Computed values

* Ir5Ni [P4/mmm]: TM volume 13.5 Å³ per atom
* Na$_2$LiRhCl$_6$ [R3, no. 146]: r²SCAN volume 23.6 Å³ per atom
* Li2MgZnN2 [R3m]: PET-MAD-S 1.6+D3(BJ) (machine-learned potential) volume 9.6 Å³ per atom
* Cd2HgS3 [P63mc]: HSE volume 25.7 Å³ per atom
* CaLa2Ru [R-3m]: HSE volume 36.2 Å³ per atom
* CuAgAl$_2$Se$_2$Te$_2$ [P1, no. 1]: GGA-PBEsol volume 25.3 Å³ per atom
* GaAl4N2P3 [I-4m2], +1.6% biaxial strain in the (001) plane: HISS+SOC volume 15.7 Å³ per atom
* Ta$_3$Si [Pm$\bar{3}$m, no. 221]: MS-B86bl volume 16.6 Å³ per atom
* trigonal CsIrS2 [P-3m1]: GGA-PBEsol volume 22.1 Å³ per atom
* BaLi$_4$As$_2$ [R$\bar{3}$m, no. 166]: DFT-LDA volume 19.3 Å³ per atom
* CaPdTe [I4$_1$md, no. 109]: PET-OMAD-S (machine-learned potential) volume 24.5 Å³ per atom
* alpha-quartz germanium dioxide [P3$_1$21, no. 152], -0.8% uniaxial strain along [1-100]: mBEEF volume 14.0 Å³ per atom [experiment: unstrained GeO2 (P3121): volume 13.54 Å³/atom (298 K, diffraction)]
* Pd$_3$Al$_2$ [I4/mmm, no. 139]: r²SCAN volume 14.3 Å³ per atom
* NiAg$_2$Zn$_3$ [P4/mmm, no. 123]: r2SCAN+SOC volume 14.2 Å³ per atom
* LiLu$_2$RuO$_6$ [P2$_1$/c, no. 14], -0.8% uniaxial strain along [010]: HSE volume 10.9 Å³ per atom
* AgZnCl3 [Cmc21]: vdW-DF2 volume 26.5 Å³ per atom